crystal; symmetry; system; functional; remark; result; measured
YInTe2Cl2; -; sheet; revPBE; doubtful; electron affinity (EA) 3.8 eV; -
LiCl; P63mc; -; PET-MAD-S 1.6+D3(BJ) (machine-learned potential); -; mean atomic volume 20 Å³ per atom; LiCl (Fm-3m): volume 17.00 Å³/atom (diffraction)
ordered Ti0.5Hf0.5Si0.5Ge0.5; Pmmm; -; PET-OMAD-S (machine-learned potential); -; formation energy from the elements -0.5 eV/atom; -
CdI2-type SiS2; -; -; DFT (PBE); doubtful: it includes the strain energy of another functional's geometry; formation energy from the elements -0.5 eV/atom; SiS2 (Ibam): formation enthalpy -250.6 kJ/mol, or -0.8658 eV/atom (298 K)
In2GaAlS6; P-6m2; -; r2SCAN meta-GGA; -; mean atomic volume 21 Å³ per atom; -
HGaO2; Pnnm; -; DFT (PBEsol); -; mean atomic volume 8 Å³ per atom; HGaO2 (Pnma): volume 8.19 Å³/atom (diffraction)
ordered Cs0.5Na0.5NbO3; P4/mmm; -; DFT (PBEsol); -; mean atomic volume 13 Å³ per atom; -
MoS2; -; sheet, +1.5% uniaxial strain along the shortest lattice vector; HSE06 hybrid DFT; -; electron affinity (EA) 4.1 eV; -
CsAu3Se2; P-3m1; constrained to the CsAu3S2 lattice; HSE06@PBE; -; calculated lowest direct bandgap 2.376 eV; -
Lu2CNIBr; -; sheet; r²SCAN+D3(BJ); doubtful; work function Φ 4.7 eV; -
ordered Mg0.5Zn0.5O; C2/c; -; DFT-LDA; -; mean atomic volume 9 Å³ per atom; -
cubic SrRuO3; -; pressure: 10 GPa; DFT (PBEsol); -; "density of states within about 0.2 eV of the Fermi energy 0.599 states/eV per atom; spin polarization near E_F 8.49 %; maximum site-projected spin moment 0.857 μB"; SrRuO3 (Pnma): ordered moment 1.4 μB (for Ru, at a low temperature, by neutron diffraction, on a powder)
NbMoN2; P-6m2; -; LAK; -; "density of states within about 0.2 eV of the Fermi energy 0.467 states/eV per atom; average Fermi velocity 4.614 10⁵ m/s"; -
LuNbO4; P-4m2; -; MACE-MPA-0+D3(BJ) (machine-learned potential); -; formation energy from the elements -3.2 eV/atom; -
CoCr2O4; Fd-3m; -; DFT-LDA; doubtful: a missing or small moment may come from starting with too little spin, or none; calculated electronic band gap 0.0 eV; band gap 2.5 eV (single crystal, 10 K, optical conductivity onset from reflectivity)
FeNiGe; P63/mmc; +0.8% biaxial strain in the (11-20) plane; MACE-MPA-0 (machine-learned potential); -; mean atomic volume 12 Å³ per atom; -
CoAu2Cu; C2/m; +2% biaxial strain in the (100) plane; RPBE; -; calculated electronic band gap 0.0 eV; -
ordered ZrGe0.5Si0.5O4; I-4; under uniaxial strain of -1.2% in the [110] direction; MACE-MPA-0+D3(BJ) (machine-learned potential); -; mean atomic volume 10 Å³ per atom; -
ordered Sn0.5Si1.5GeC; P3m1; under biaxial strain of +1% in the (0001) plane; GFN1-xTB (tight binding); -; mean atomic volume 18 Å³ per atom; -
TiMo3; Pm-3n; -; MACE-MPA-0 (machine-learned potential); -; bulk elastic modulus 210 GPa; -
TiW; Pm-3m; -; r2SCAN meta-GGA; -; mean atomic volume 16 Å³ per atom; -
MnFe7B4; Cmm2; -; DFT (PBE); -; magnetic moment 1.0 Bohr magnetons per atom; -
rock-salt CdTe; Fm-3m; -; DFT (PBEsol); -; "speed of sound (shear waves, polycrystal) 1.868 km s⁻¹; Debye characteristic temperature from elastic data 208.8 K"; "CdTe (zinc blende, F-43m): Debye temperature 163 K (from elastic constants); CdTe (zincblende, F-43m): transverse speed of sound 1.7 km/s (300 K)"
Fe2CoNi; I-4m2; -; SCAN; -; "density of states within about 0.2 eV of the Fermi energy 0.663 states/eV per atom; average Fermi velocity 3.668 10⁵ m/s; spin polarization near E_F -60.29 %; maximum site-projected spin moment 2.828 μB"; -
VCuCl2F; C2/m; pressure: 6 GPa; DFT (PBEsol); doubtful: it relaxed to a cell whose proportions differ from the given one's by over 8%; mean atomic volume 15 Å³ per atom; -
Cs2PdI6; I4/mmm; +1% biaxial strain in (001), no Poisson relaxation; DFT (PBEsol); -; "energy difference ΔE with respect to the unstrained lattice 0.777 meV/atom; mean biaxial stress (tension positive) 0.325 GPa"; -
PtSn4; Ccce; under biaxial strain of -1.5% in the (001) plane; DFT (PBEsol); -; mean atomic volume 24 Å³ per atom; unstrained PtSn4 (Ccce): volume 23.39 Å³/atom (diffraction)
RuO4; C2/c; at 6 GPa; r²SCAN+rVV10; -; hole effective mass m_h* harmonically averaged over directions 1.525 m₀; -
α-Ga2O3; -; under biaxial strain of +1.5% in the (0001) plane; DFT (PBEsol); -; mean atomic volume 10 Å³ per atom; unstrained Ga2O3 (C2/m): volume 10.44 Å³/atom (273 K, diffraction)
Sc5AlN6; R3; on the lattice of Ga5AlN6; DFT (PBEsol); doubtful; hole effective mass m_h* harmonically averaged over directions 2.277 m₀; -
ordered GaSe0.25S0.75; P3m1; under biaxial strain of +0.75% in the (0001) plane; DFT-LDA; -; average electron effective mass 0.15 m₀; -
Sn2CO6; C222; at 6 GPa; DFT (PBE); -; calculated lowest direct bandgap 1.623 eV; -